Computed values

formula & space group & experiment & method & volume [Å³/atom] \\
\hline
CrV3 & Fm-3m & - & DFT (PBE) & 12.9 \\
Bi3SbI2Br2 & Cm & - & r2SCAN+rVV10 & 36.2 \\
LiPtGa2 & Fm-3m & volume 13.87 Å³/atom (diffraction) & r2SCAN meta-GGA & 14.2 \\
Fe2CsF6 & Imma & Fe2CsF6 (Pnma): volume 15.69 Å³/atom (298 K, diffraction) & HSE06 hybrid DFT & 16.4 \\
cubic perovskite PbRbCl3 & Pm-3m & - & HSE06 hybrid DFT & 36.7 \\
Re5Nb12S2 & I4/mmm & - & r2SCAN+rVV10 & 16.6 \\
FeMoCl6 & P-31c & - & r2SCAN+U+rVV10 & 23.8 \\
FeNa3O2 & Fmmm & - & r2SCAN meta-GGA & 17.4 \\